Calculated properties

compound, symmetry, case, theory, remark, result, experiment
Mg2STe, #122, "temperature: 300, mass of: S, mass: 127.6", "Boltzmann equation in r²SCAN+rVV10, with S's mass set to 127.6", -, "average lattice thermal conductivity at 300 K (BTE, r2SCAN) with the atomic mass of one element changed 12.62 W/(m·K); maximum directional κ_L at 300 K from the r2SCAN phonon Boltzmann transport equation with one element's mass modified 12.95 W/(m·K); r2SCAN BTE phonon thermal conductivity κ_ph in the direction of poorest heat conduction at 300 K, with one element assigned a different mass 11.96 W/(m·K); ratio of maximum to minimum directional lattice thermal conductivity at 300 K from the Boltzmann transport equation with r2SCAN and an altered atomic mass for one element 1.08; direction-averaged κ_L at 300 K without isotope scattering (r2SCAN phonon BTE, modified atomic mass for one element) 13.16 W/(m·K); mean fractional linewidth ⟨Γ/ω⟩ at T = 300 K from the phonon BTE (r2SCAN, one element assigned a different mass) 0.80 %", -
ZrTiC, C2/m, (201) surface, DFT (r2SCAN), -, surface energy γ 1.92 J m-2, -
Cu2GeHgSe3Te, #8, -, r²SCANh, -, enthalpy of formation -0.30 eV/atom, -
Mn5PdS8, #12, -, hybrid DFT (HSE06), -, calculated energy band gap 0.00 eV, -
As2STb3, #12, -, r²SCAN+rVV10, 4f moments left out, magnetic moment per atom 0.00 μ_B/atom, -
Cu2SSiTe3Zn, #8, -, "AMSET without the carriers' screening of phonons (r²SCAN's bands fitted to HSE06's, with spin-orbit coupling)", -, Seebeck coefficient calculated with AMSET at 600 K and an electron concentration of 10¹⁹ cm⁻³ -253 μV/K; Fröhlich scattering rate for electrons in the pristine material at 600 K 38.4 per ps, -
Al2P4Sr3, #15, -, perturbation theory (r²SCAN), -, ion-clamped dielectric constant passed to AMSET 7.3, -
O6RbW2, #160, -, DFT (r2SCAN), -, theoretical density 6.65 g/cm³; E_hull (compound itself excluded from the hull) 42 meV/atom; cohesive energy 6.06 eV/atom, -
BaGe3O9Sn, #188, -, DFT (r2SCAN), -, enthalpy of formation -2.09 eV/atom, -
As2In2Rb, #12, -, DFT (PBEsol), -, minimum eigenvalue of the electron-phonon resistivity tensor ρ_e-ph at 300 K 21.84 uOhm cm; maximum-to-minimum directional resistivity ratio 57.99; ρ_ph(77 K) from Ziman's resistivity formula 10.39 uOhm cm; phonon-limited (1/ρ)(dρ/dT) at T = 300 K 0.341 % per K; Drude transport lifetime τ_tr at T = 300 K 8.0 fs; ħω_p (PBEsol) 3.61 eV, -
Sc5Sn3, #193, -, DFT (r2SCAN), -, V/N 23.4 Å³ per atom, volume = 22.85 Å³/atom (diffraction)
AsSSc, #11, temperature: 300, DFT (r2SCAN), -, "4-phonon to total scattering rate ratio for heat-carrying modes (phonon BTE, r2SCAN, 300 K) 12.9 %; r2SCAN BTE mean free path Λ_50 at 50% thermal conductivity accumulation at 300 K 14.9 nm", -
BiO2Pr2, #139, -, DFT (r2SCAN), -, enthalpy of formation -2.78 eV/atom, -
ScInTe3, R3m, temperature: 300, "Boltzmann equation in PET-MAD, on a structure that the potential relaxed and DFT didn't", -, "ratio of coherences' conductivity κ_C to total lattice thermal conductivity at 300 K (Boltzmann equation, machine-learned force field) 0.75 %; relative contribution of four-phonon processes to the scattering of heat-carrying modes at 300 K, from the Boltzmann transport equation with a machine-learned potential 10.1 %; phonon mean free path at which the normalized cumulative κ_L reaches 0.5 (BTE with an MLFF, T = 300 K) 43.8 nm; phonon thermal conductivity along a at 300 K from the BTE with MLIP force constants 6.11 W/(m·K); κ_L along b at 300 K (BTE, MLIP) 6.11 W/(m·K); c-axis κ_lat at 300 K from Boltzmann transport with a machine-learned force field 1.23 W/(m·K)", -
As4BeSi2Zn, #82, temperature: 300, DFT (PBEsol), -, "maximum directional κ_lat at T = 300 K from the phonon BTE with PBEsol force constants 36.52 W/(m·K); average lattice thermal conductivity of the isotopically pure crystal at 300 K (BTE, PBEsol) 36.61 W/(m·K); PBEsol-BTE ratio of four-phonon to total scattering for heat-transporting modes at T = 300 K 10.0 %; PBEsol BTE phonon MFP at 50% thermal conductivity accumulation at 300 K 377.2 nm; a-axis lattice thermal conductivity at 300 K (BTE, PBEsol) 36.52 W/(m·K); κ_ph,b (300 K, PBEsol BTE) 36.52 W/(m·K)", -
Rh2Sc7Se2, #44, -, DFT (r2SCAN), -, calculated energy band gap 0.00 eV, -
AgAlTe4Zn2, #82, (110) surface plane, DFT (r2SCAN), may be polar, surface energy γ 0.37 J m-2, -
BeHg2Te3, #36, -, DFT (r2SCAN), -, magnetic moment per atom 0.00 μ_B/atom, -
Li4Ni3O16Sb2Ti3, #8, "temperature: 300, grain: 50, mass of: Sb, mass: 47.9", "Boltzmann equation in r²SCAN+U, with Sb's mass set to 47.9", -, "mean fractional linewidth ⟨Γ/ω⟩ at T = 300 K from the phonon BTE (r2SCAN+U, one element assigned a different mass) 3.12 %; coherence fraction κ_C/κ_L at 300 K (r2SCAN+U, BTE, one element's mass changed) 14.03 %; 4ph share of the total scattering rate of heat-carrying phonons at 300 K (r2SCAN+U phonon BTE, mass substitution on one element) 8.6 %; mean free path above which phonons carry half of the heat at 300 K (Boltzmann transport equation, r²SCAN+U, altered mass for one element) 52.5 nm", -
Ag2AlInSe4, #82, -, r²SCAN+rVV10, -, highest principal lattice thermal conductivity (LTC) at 300 K from an r2SCAN phonon BTE calculation 0.54 W/(m·K), -
3R-CaGe2, -, (10-14) surface plane, r²SCAN+rVV10, -, WF 3.40 eV, -
CoTi2O5, Cmcm, -, Boltzmann equation in r²SCAN+U, without scattering by spins, "lattice thermal conductivity anisotropy κ_max/κ_min at 300 K (r2SCAN+U) 1.12; lattice thermal conductivity along the least conductive direction at 300 K (r2SCAN+U) 8.32 W/(m·K); κ_l,avg (300 K, phonon BTE, r2SCAN+U) 8.71 W/(m·K)", "thermal conductivity = 3.045 W/(m K) (polycrystal, 295 K, transient plane source)"
Cu4Ga4Ti3, #71, -, DFT (r2SCAN), -, enthalpy of formation -0.29 eV/atom, -
BeTe2Zn, #122, -, an optimally tuned hybrid with spin-orbit coupling, -, calculated energy band gap 2.90 eV, -
GdKS2, #166, -, DFT (r2SCAN), -, magnetic moment per atom 0.00 μ_B/atom, -
Ba3NiO4, #167, -, "PBEsol+U, on the structure from r²SCAN", -, ε_inf 4.49, -
MgCd3Se4, I-42m, -, DFT (r2SCAN), -, magnetic moment per atom 0.00 μ_B/atom, -
FeMnNiO4, #74, -, DFT (r2SCAN), -, magnetic moment per atom 0.14 μ_B/atom, -
ZnIn2SnP4, I-42m, carriers: holes, hybrid DFT (HSE06), -, minimum effective mass of holes over all directions at the HSE06 level 0.50 m_e; largest principal hole effective mass (HSE06) 0.58 m_e; assured HSE06 hole DOS effective mass 0.65 m_e; hole Fermi surface complexity factor (HSE06) 1.4; assured hole complexity factor calculated with the HSE06 hybrid functional 1.4; smallest HSE06 direct gap between the top two valence bands near the band edge 0.03 eV, -
MoNTa, #129, -, DFT (PBEsol), -, "square-wire resistivity ρ (w = 8 nm, T = 300 K) 22.8 uOhm cm", -
Cu2ZnSnS4, I-4, -, DFT (r2SCAN), -, "phononic thermal conductivity κ_ph parallel to the crystallographic a axis at 300 K from the BTE at the r2SCAN level 9.33 W/(m·K); κ_ph(300 K) parallel to b from the Peierls–Boltzmann equation at the r²SCAN level 9.33 W/(m·K); phonon thermal conductivity along the c axis at 300 K from r2SCAN Boltzmann transport calculations 9.62 W/(m·K); r2SCAN BTE mean free path Λ_50 at 50% thermal conductivity accumulation at 300 K 206.5 nm; isotopically pure average lattice thermal conductivity at 300 K (r2SCAN, BTE) 9.52 W/(m·K); 4-phonon to total scattering rate ratio for heat-carrying modes (phonon BTE, r2SCAN, 300 K) 17.0 %", "thermal conductivity = 5.1 W/(m K) (single crystal, 295 K, 3-omega method), thermal conductivity = 4.72 W/(m K) (300 K)"
Al4CaO7, #15, -, hybrid DFT (HSE06), -, magnetic moment per atom 0.00 μ_B/atom, -